Computed values

Crystal & Symmetry & Case & Method & Remark & Result & expt. \\
\hline
InAl2GaAs3Sb & Cm, #8 & (010) face, d_slab = 10.4 Å & LDA & - & ionization potential (IP) 5.1 eV & - \\
ordered Mg0.25Zn0.75O & P3m1, #156 & (11-20) face, d_slab = 8.1 Å & HSE06 & - & computed energy gap 3.3 eV & Mg0.25Zn0.75O (alloy, P63mc): band gap = 3.83 eV (film, optical absorption) \\
ordered Sb2S1.5Te1.5 & - & Pb substituting for Sb (PbSb) (site 2 of 2) in a sheet, 1 of 8 replaced & PBE & doubtful & work function Φ 5.5 eV & - \\
HfTiN & Pmn2_1, #31 & (100) face, d_slab = 7.8 Å & PBE & - & electronic DOS in a window of about ±0.2 eV centered on the Fermi energy 0.809 states/eV per atom & - \\
WSn2 & P6_222, #180 & (0001) face, d_slab = 7.5 Å & HSEsol & doubtful: the k-mesh, or the interpolation on it, may be too coarse & work function Φ 4.3 eV & - \\
Ti3Te4 & C2/m, #12 & (001) face, d_slab = 6.2 Å & PBE & - & work function Φ 4.7 eV & - \\
Zn3SeTe2 & P3m1 & - & r2SCAN & - & cell volume per atom 27 Å^3/atom & - \\
stishovite (silicon dioxide) & - & - & PBE & - & unit-cell parameter a 4.250 angstrom; cell parameter along the c axis 2.705 angstrom & a = 4.179, c = 2.665 Å (powder) \\
KScNb2O6 & P4/mmm, #123 & - & SevenNet-0 (machine-learned potential) & - & cell volume per atom 13 Å^3/atom & - \\
TiGe2O6 & C2, #5 & (001) face, d_slab = 11.6 Å & LAK & - & ionization potential (IP) 8.8 eV & - \\
Ru4Co2Cu2Al7 & Cm & - & SevenNet-l3i5 (machine-learned potential) & - & compression modulus 170 GPa & - \\
Ta & Im-3m & - & PBE & - & compression modulus 196 GPa & bulk modulus = 200 GPa (300 K) \\